DFT-r2SCAN predicts that Co1 Ta8 (I4/mmm) has an average volume per atom of 17.1 Å³/atom.

In the lab, GeO2 (P42/mnm) shows a volume of 9.22 Å³/atom (diffraction). DFT-PBEsol predicts that beta-quartz GeO2 has an average volume per atom of 16.4 Å³/atom.

PET-OMAD-S (machine-learned potential) predicts that Au2 Sb1 Sn1 (R-3m) has an average volume per atom of 22.5 Å³/atom.

DFT-r2SCAN predicts that Ba2 Bi2 In2 P1 (C2/m) has an average volume per atom of 33.4 Å³/atom.

HSEsol gives In3NPSb (Cm) an average volume per atom of 24.0 Å³/atom.

DFT-r2SCAN predicts that In1 Pd1 Sr1 (Pnma) has an average volume per atom of 25.0 Å³/atom.

DFT-PBEsol predicts that Ga2 O7 Si2 (C2/m) has an average volume per atom of 10.4 Å³/atom.

r²SCAN+D3(BJ) predicts that Mo1 Re1 Se8 Ta1 W1 (Pmm2) has an average volume per atom of 20.5 Å³/atom.

DFT-PBEsol predicts that VFe8Pd3 (Pmmm) (remark: doubtful) has an average volume per atom of 12.3 Å³/atom.

AM05 predicts that As1 Au6 Cs2 Rb4 Sb3 (Pm) has an average volume per atom of 33.4 Å³/atom.

vdW-DF2 gives Al1 Hg2 Rb1 Te4 (I222) an average volume per atom of 41.5 Å³/atom.

DFT-PBEsol gives As1 Nb1 O8 Yb2 (I-4m2) an average volume per atom of 13.2 Å³/atom.

Measurements on In2 O3 (R-3c) find a volume of 12.61 Å³/atom (diffraction). r²SCAN+D3(BJ)-ATM gives In2 O3 (R-3) an average volume per atom of 13.4 Å³/atom.

DFT-r2SCAN gives Al1 Cu4 (P2_1/m) an average volume per atom of 11.9 Å³/atom.

SevenNet-l3i5 (machine-learned potential) predicts that Cd2STe (I-42d) has an average volume per atom of 30.9 Å³/atom.

DFT-PBEsol predicts that Al1 Au2 Cu4 Ga1 Mg8 (P2/m) has an average volume per atom of 16.5 Å³/atom.

r²SCAN+D3(BJ) gives Mo3WReS9Te (Cm) an average volume per atom of 18.8 Å³/atom.

DFT-PBEsol predicts that Mg3La3Ir2Au (P-62m) has an average volume per atom of 22.5 Å³/atom.

DFT-r2SCAN predicts that Al1 As1 Ga4 Sb4 (Cm) has an average volume per atom of 27.8 Å³/atom.

r²SCAN+rVV10 predicts that La3GeS2 (Immm) has an average volume per atom of 27.2 Å³/atom.

DFT-r2SCAN gives Br4 Cl2 Hf1 In2 (C2/m) an average volume per atom of 31.4 Å³/atom.

DFT-r2SCAN gives Al3N2P (Cmc21) an average volume per atom of 13.0 Å³/atom.

SevenNet-l3i5 (machine-learned potential) predicts that La6As3BiSb2 (C2/m) has an average volume per atom of 32.7 Å³/atom.

r²SCAN+rVV10 gives GeBi2Se4 (Cm) an average volume per atom of 27.3 Å³/atom.